Computed values

- cubic gallium phosphide: HSE06+D3 (remark: of the electrons alone, at long wavelengths) refr. index 2.96, birefringence magnitude 0.000; vs experiment: refractive index = 3.2 (298 K)
- antifluorite magnesium silicide, r2SCAN-optimized structure: r²SCAN with independent particles and r²SCAN's gap, at 589 nm refr. index 4.84, birefringence magnitude 0.000; vs experiment: refractive index = 4 (at 550 nm, approximate value)
- α-bismuth niobate: RPBE (remark: of the electrons alone, at long wavelengths) refr. index 2.36, birefringence magnitude 0.0939
- CdCl2-type nickel chloride in No. 166: revPBE (remark: it relaxed far from the starting structure; of the electrons alone, at long wavelengths) refr. index 1.87, birefringence magnitude 0.624
- wurtzite zinc sulfide in No. 186: HSE06 (remark: of the electrons alone, at long wavelengths) refr. index 2.26, birefringence magnitude 0.0201; vs experiment: ZnS (phase not stated): refractive index = 2.356 (Ag-activated); ZnS (wurtzite, P63mc): size of the birefringence = 0.004 (single crystal, at 1400 nm)
- dolomite calcium magnesium carbonate in No. 148: PBE (remark: of the electrons alone, at long wavelengths) refr. index 1.66, birefringence magnitude 0.187; vs experiment: refractive index = 1.62 (dolomite, single average value for birefringent mineral powder), size of the birefringence = 0.179 (dolomite, at 589 nm)
- cubic scandium fluoride: r²SCAN+D3 (remark: of the electrons alone, at long wavelengths) refr. index 1.46, birefringence magnitude 0.000; vs experiment: refractive index = 1.4 (single crystal, refractometry at 589 nm)
- potassium tantalate (KTaO3) in No. 221: HSE06 (remark: of the electrons alone, at long wavelengths) refr. index 2.13, birefringence magnitude 0.000; vs experiment: refractive index = 2.216 (single crystal)
- M-fergusonite samarium niobate: PBEsol (remark: of the electrons alone, at long wavelengths) refr. index 2.22, birefringence magnitude 0.127
- Sr2CuO2Cl2 in I4/mmm, on the r2SCAN structure: HSE06 (remark: on the structure from r²SCAN, of the electrons alone, at long wavelengths) refr. index 1.93, birefringence magnitude 0.141
- 2H-aluminum nitride: RPBE (remark: of the electrons alone, at long wavelengths) refr. index 2.14, birefringence magnitude 0.0522; vs experiment: refractive index = 2.2
- Ca2AlTaO6 in P21/c: PBE (remark: of the electrons alone, at long wavelengths) refr. index 2.07, birefringence magnitude 0.0167